DFT results

| crystal | symmetry | system | experiment | functional | remark | result |
|---|---|---|---|---|---|---|
| double perovskite TaLa2LiO6 | - | - | - | GGA-PBEsol | - | formation energy -3.23 eV/atom |
| La3Ga5VO14 | P321 | - | - | PBE+U | - | lattice parameter a 8.302 angstrom; unit-cell edge length c 5.147 angstrom |
| GeSi3O8 | Cmmm | ε_[010] = -2.25%, uniaxial | - | GGA-PBE | - | CBM effective mass 0.41 m0 |
| AlIn5N3Sb3 | Pm | - | - | PET-OMAD-S (machine-learned potential) | without LO-TO splitting | highest phonon wavenumber at q = 0 (without LO–TO splitting) 703 1/cm |
| thorium palladium silicide (ThPd2Si2) | I4/mmm | (001) plane strained biaxially by +2.4% | - | SevenNet-l3i5 (machine-learned potential) | without LO-TO splitting | highest phonon wavenumber at q = 0 (without LO–TO splitting) 413 1/cm |
| LiGaO2 | Pna21 | +1% biaxial strain in the (010) plane | LiGaO2 (Pna21): optical gap 5.6 eV (at an unstated temperature, on a sample made by ion exchange) | PW91 | - | theoretical Eg 3.17 eV |
| Sc2CO | P-6m2 | - | - | SevenNet-0 (machine-learned potential) | without LO-TO splitting | highest phonon wavenumber at q = 0 (without LO–TO splitting) 510 1/cm |
| BeIBr | Ima2 | (001) plane strained biaxially by -2.4% | - | optB86b-vdW | - | theoretical Eg^dir 4.428 eV |
| SnTiAs2Se2 | Imm2 | - | - | GGA-PBE | - | density 5.890 g/cm^3; average nearest-neighbor distance 2.613 angstrom; lattice parameter a 3.584 angstrom; lattice parameter b 5.555 angstrom; average distance from the Se site to the atoms in its nearest-neighbour shell 3.149 angstrom |
| KTi2CP | P4mm | -1.5% biaxial strain in the (110) plane | - | GGA-PBEsol | without LO-TO splitting | highest phonon wavenumber at q = 0 (without LO–TO splitting) 609 1/cm |
| hafnium chromium ruthenium boride (Hf5CrRu10B4) | P4/m | - | - | GGA-PBE | - | magnetic moment 0.00 Bohr magnetons per atom |
| tungsten zirconium carbide (W2ZrC3) | P-3m1 | - | - | LAK | doubtful: it includes the strain energy of another functional's geometry | formation energy -0.14 eV/atom |
| magnesium lanthanum oxide (MgLa2O4) | I4/mmm | [110]–[001] shear strain: +2.25% | - | GGA-PBEsol | - | theoretical Eg 2.35 eV |
| indium aluminum nitride (In5AlN6) | Pmm2 | - | - | MACE-MPA-0 (machine-learned potential) | - | atomic volume 15.1 Å³/atom |
| WGe2SiO8 | Cmm2 | - | - | GGA-PBEsol | - | lattice parameter a 6.196 angstrom; lattice parameter b 6.271 angstrom; unit-cell edge length c 5.980 angstrom; density 6.936 g/cm^3; average nearest-neighbor distance 1.852 angstrom |
| tetragonal rutile SnO2 | - | ε_[001] = +3%, uniaxial | - | SevenNet-0 (machine-learned potential) | - | lowest optical phonon frequency at Γ (imaginary shown as negative) 116.8 1/cm |
| Sr2HfTiO6 | Fm-3m | -1.2% uniaxial strain along [001] | - | GGA-PBE | - | density 6.274 g/cm^3; average nearest-neighbor distance 2.149 angstrom; distance from titanium to the closest atom in its first coordination shell 1.942 angstrom; longest Ti–X distance (X = first-shell neighbor) 1.979 angstrom; mean strain normal to the load axis 0.264 % |
| Au3AgSn4 | R3 | -0.5% biaxial strain in the (0001) plane | - | PET-OMAD-S (machine-learned potential) | - | atomic volume 21.1 Å³/atom |
| GeSiO4 | Pmn21 | [001]–[100] shear strain: +4.5% | - | CHGNet 0.3.0 (machine-learned potential) | - | E(ε) − E(0) 7.660 meV/atom; shear stress τ 6.142 GPa |
| Ni3Cu3Sn2 intermetallic | Pmm2 | (001) plane strained biaxially by +1% | - | GGA-PBE | - | near-Fermi-level density of states (DOS, window half-width ≈ 0.2 eV) 0.549 states/eV per atom; E(ε) − E(0) 1.277 meV/atom |
| Rb2AgMnF6 | Fm-3m | -1.6% uniaxial strain along [111] | - | GGA-PBEsol | - | atomic volume 15.7 Å³/atom |
| SbFeO3 | R3c | ISPIN = 1 | - | r²SCAN | doubtful: it includes the strain energy of another functional's geometry | E − EFM (reference started ferromagnetic) 548.0 meV per Fe atom |
| SnPbNF | - | ultrathin sheet, under an in-plane biaxial strain of +1.2% | - | PET-OMat-S (machine-learned potential) | doubtful: it relaxed to a cell whose proportions differ from the given one's by over 8% | E(ε) − E(0) 1.605 meV/atom; average in-plane stress σ2D (+ tensile, − compressive) 0.555 N/m |
| indium gallium aluminum oxide (InGaAl2O6) | R3 | - | - | GW (G0W0 from PBE) | - | theoretical Eg 4.86 eV |